Simulation summary

Calculations on Ta$_{6}$V$_{2}$Pd (space group Immm) with PET-OMat-S (machine-learned potential) yield a bulk modulus B of 187 GPa. With r2SCAN meta-GGA, we obtain for a (10-10)-oriented surface of Sc$_{2}$RuAl$_{3}$ (space group P6$_{3}$/mmc) (thickness t = 9.1 Å) a work function Φ of 3.60 eV. Calculations on a (110)-oriented surface of pyrite-type SiN$_{2}$ (thickness t = 6.3 Å) with HSE06 hybrid DFT yield an average nearest-neighbor distance of 1.579 Å, a slab thickness d between the centres of the outermost atoms of 6.215 Å and a shortest interatomic distance of 1.438 Å. With DFT (PBEsol), we obtain for a neutral nitrogen monovacancy (VN) (site 6 of 7) in InGa$_{7}$N$_{7}$As (space group Pm) (32-atom host supercell, chemical potentials taken from the elemental phases) (remark: doubtful: a reported test of magnetic order or of stability may not show what is said of it) a ΔE$_{f}$ of 0.16 eV. Calculations on a neutral Sc vacancy (8-fold site) in Sc3Ir2Cu (space group P4/mmm) (24-atom cell) with r2SCAN meta-GGA yield a density of electronic states g(E) within roughly 0.4 eV on either side of the Fermi level of 0.477 states/eV per atom. Calculations on a neutral Ga vacancy (site 1 of 3) in Y2IrNi3Ga4 (space group P-4m2) (30-atom cell, from the pure elements) with DFT-LDA (remark: doubtful: it includes the strain energy of another functional's geometry) yield a ΔE$_{f}$ of 2.03 eV. With r2SCAN meta-GGA, we obtain for a neutral barium interstitial (Ba$_{\mathrm{i}}$) in BaMg$_{8}$Al$_{4}$ (space group I4/mmm) (supercell size: 52 atoms) a max. displacement of host atoms of 3.448 Å. Calculations on Na$_{5}$AuBr$_{3}$Cl (space group Cm) with SOGGA yield a directionally averaged hole effective mass (harmonic mean) of 1.258 m_0 and an E$_{mix}$ (ref. Na$_{5}$AuCl$_{4}$ and Na$_{5}$AuBr$_{4}$, both C2/m) of 2.040 meV atom⁻¹. Calculations on TaAu$_{5}$ (space group P4/mmm) with DFT (PBEsol) yield a density of electronic states g(E) within roughly 0.2 eV on either side of the Fermi level of 0.478 states/eV per atom, a G$_{VRH}$ of 40.54 GPa, a Hill-averaged Young's modulus of 113.3 GPa, an elastic constant C$_{11}$ of 237.5 GPa, an elastic constant C$_{12}$ of 146.5 GPa and an elastic constant C$_{13}$ of 168.2 GPa. Calculations on FrAgSnF6 (space group P312) with DFT (PBEsol) yield a cell volume per atom of 22.2 Å3/atom. Calculations on a selenium-on-phosphorus substitution (SeP) (site 2 of 4) in ordered GaP$_{0.5}$As$_{0.5}$ (space group Pm) (dopant: Se, 25%) with HSE06 hybrid DFT yield a calculated largest eigenvalue gap in the neighborhood of the Fermi level of 0.898 eV and a calculated energy gap between occupied and unoccupied states of 0.000 eV. Experiment gives undoped GaP0.5As0.5 (alloy, F-43m) a band gap of 2.0 eV (300 K). Calculations on Re substituting for Ni in L12 Ni3Fe (space group Pm-3m) (1 in 24) with DFT-LDA yield a density of electronic states g(E) within roughly 0.4 eV on either side of the Fermi level of 1.093 states/eV per atom, a spin polarisation in the vicinity of the Fermi level of -49.32 % and a largest atomic spin magnetic moment of 2.749 Bohr magnetons. With r2SCAN meta-GGA, we obtain for a (10-10)-oriented surface of Mo$_{2}$CrRuN$_{4}$ (space group P-3m1) (thickness t = 9.7 Å) a magnetization M of 0.29 μB/atom. With r2SCAN meta-GGA, we obtain for a neutral niobium monovacancy (VNb) in Ca$_{4}$HfNb$_{3}$N$_{8}$ (space group R-3m) (32-atom host supercell, chemical potentials taken from the elemental phases) a ΔE$_{f}$ of 5.85 eV. Calculations on a platinum-on-osmium substitution (PtOs) in NpOs$_{2}$Si$_{2}$ (space group I4/mmm) (1-in-10 replacement) with vdW-DF2 (remark: doubtful: it includes the strain energy of another functional's geometry) yield a substitutional energy of -0.56 eV. Calculations on Ag$_{5}$Cu$_{4}$ (space group P-3m1) with GAM (remark: doubtful: it includes the strain energy of another functional's geometry) yield a formation energy per atom of 0.14 eV/atom.